Simulation summary

Calculations on LiRbS (P63/mmc, hexagonal) (constrained to the KLiS lattice) with PET-OMAD-S+D3(BJ) (machine-learned potential) yield an elastic constant C44 of 35.91 GPa, a Poisson's ratio (Hill average) of 0.274, a longitudinal speed of sound in a polycrystal of 4.926 km/s, a transverse speed of sound in a polycrystal of 2.749 km/s and an elastic Debye temperature of 331.5 K. With mBJ, we obtain for HgCdTe2 (P3m1, trigonal) a mean electron effective mass of 0.07 m_e. With LDA, we obtain for Mg3SeTe2 (C2/m) (remark: doubtful: the gap is so narrow that the bands may be inverted) a mean electron effective mass of 0.22 m_e. With r²SCAN, we obtain for TiGeO4 (Pnc2, orthorhombic) a formation energy of -2.6 eV/atom. With GGA-PBEsol, we obtain for CuAl3 (C2/m) (-1.2% uniaxial strain along [100]) a volume of 15 Å³/atom. Calculations on Zn2Sn2S3Se (Pm) with LDA (remark: doubtful) yield a density of states within about 0.2 eV of the Fermi level of 0.097 states/eV per atom. Calculations on AgLaSTe (P21/c, monoclinic) with LAK (remark: doubtful: it includes the strain energy of another functional's geometry) yield a formation energy of -1.4 eV/atom. With GGA-PBE, we obtain for Ge3Si (P-3m1, trigonal) (uniaxially strained by +0.8% along [0001]) (remark: without LO-TO splitting) a highest zone-center phonon frequency of 382 cm-1. Calculations on a two-dimensional (2D) nanosheet of WNbS4 with MACE-MPA-0 (machine-learned potential) yield a lowest optical phonon at the zone centre (negative if imaginary) of 104.0 cm⁻¹. With r²SCAN, we obtain for ZrHfSiGe (Pm, monoclinic) (constrained to the HfTiSiGe lattice) a density of states within about 0.2 eV of the Fermi level of 0.227 states/eV per atom. Calculations on NiCoFe (Imm2, orthorhombic) (uniaxially strained by +0.5% along [010]) with GGA-PBEsol yield a volume of 11 Å³/atom. Calculations on Bi4Nb3Ta (Pmm2, orthorhombic) with GGA-PBEsol yield a volume of 22 Å³/atom. With r2SCAN+rVV10, we obtain for nickel thiophosphate (C2/m, monoclinic) ((001)-plane biaxial strain: +1.5%, cell clamped out of plane) a net magnetic moment of 0.0 μB/atom. With LDA, we obtain for parkerite-type Bi2Pd3Se2 (biaxially strained by +2% in the (100) plane) a density of states within about 0.4 eV of the Fermi level of 0.351 states/eV per atom, an energy relative to the unstrained cell of 3.953 meV/atom and a mean in-plane stress, positive in tension of 1.571 GPa. With MACE-MPA-0 (machine-learned potential), we obtain for zincochromite (zinc chromite) (remark: not the ground state) a lowest optical phonon at the zone centre (negative if imaginary) of 155.8 cm⁻¹. With optB88-vdW, we obtain for cubic BZO a volume of 15 Å³/atom. In the lab, it shows a volume of 14.73 Å³/atom (diffraction). With PET-OMAD-S (machine-learned potential), we obtain for Sn3N4 (P31c) a shear modulus (Hill average) of 46.76 GPa, a Young's modulus (Hill average) of 124.9 GPa, an elastic constant C11 of 186.3 GPa, an elastic constant C12 of 97.76 GPa, an elastic constant C13 of 92.94 GPa and an elastic constant C33 of 202.0 GPa. In the lab, Sn3N4 (γ, spinel, Fd-3m) shows a shear modulus of 64 GPa (nanoindentation). Calculations on löllingite-type ruthenium diarsenide with GGA-PBE yield a volume of 17 Å³/atom. In the lab, it shows a volume of 16.61 Å³/atom (diffraction). With GGA-PBEsol, we obtain for Al2InYN4 (C2/m, monoclinic) a static dielectric constant of 31. Calculations on LiHTaNbO6 (R3, rhombohedral) with mBJ yield a computed band gap of 3.8 eV. Calculations on SnPb2Ge (P-4m2, tetragonal) with MACE-MPA-0 (machine-learned potential) yield a volume of 36 Å³/atom. With r²SCAN, we obtain for SiGe2N4 (P21/m) (+1% biaxial strain in the (001) plane) a longest distance from N to its first shell of neighbours of 1.860 Å and a strain normal to the (001) plane of -0.757 %. With HSE, we obtain for KBe2BO3F2 (R32) (started as C2) a computed smallest direct gap of 8.069 eV. Measurements on it find an optical gap of 9.7 eV (7 K, lowest). With GGA-PBEsol, we obtain for lithia (Fm-3m, cubic) ((001)-plane biaxial strain: +3.6%, cell clamped out of plane) (remark: without LO-TO splitting) a highest zone-center phonon frequency of 534 cm-1. In experiments on unstrained Li2O (antifluorite, Fm-3m), the highest zone-centre phonon is 520 cm⁻¹ (powder, Raman spectroscopy). With PET-OMAD-S (machine-learned potential), we obtain for half-Heusler NbCoSb (F-43m) (+0.8% biaxial strain in the (001) plane) (remark: without LO-TO splitting) a highest zone-center phonon frequency of 219 cm-1. With LDA, we obtain for PdPt2Ni9 (P4/mmm, tetragonal) a net magnetic moment of 0.6 μB/atom. Calculations on nickeline (nickel arsenide) (biaxially strained by -2% in the (0001) plane) with GGA-PBE yield a volume of 14 Å³/atom. As measured, unstrained NiAs (P63/mmc) has a volume of 14.07 Å³/atom (diffraction). Calculations on Pb2AuNi6Cs4 (R-3m, rhombohedral) with GGA-PBE yield a largest spin moment on one atom of 0.620 μB. Calculations on lanthanum gallate (C2/m, monoclinic) with GGA-PBEsol yield a formation energy of -2.7 eV/atom. With GGA-PBE, we obtain for wurtzite ZnS (P63mc) a shear modulus (Hill average) of 32.41 GPa, a Young's modulus (Hill average) of 84.05 GPa, an elastic constant C11 of 114.7 GPa, an elastic constant C12 of 51.10 GPa and an elastic constant C13 of 38.64 GPa. As measured, it has a shear modulus of 33.3 GPa (single crystal), a Young's modulus of 87.3 GPa (single crystal), a C11 of 122 GPa (single crystal, ultrasonic), a C12 of 66.3 GPa and a C13 of 50.9 GPa. With GGA-PBEsol, we obtain for AlGaN2 (P4/mmm) (+1% uniaxial strain along [110]) a static dielectric constant of 32. With r²SCAN, we obtain for a sheet of InS (+0.5% biaxial strain in its plane) a computed band gap of 2.3 eV.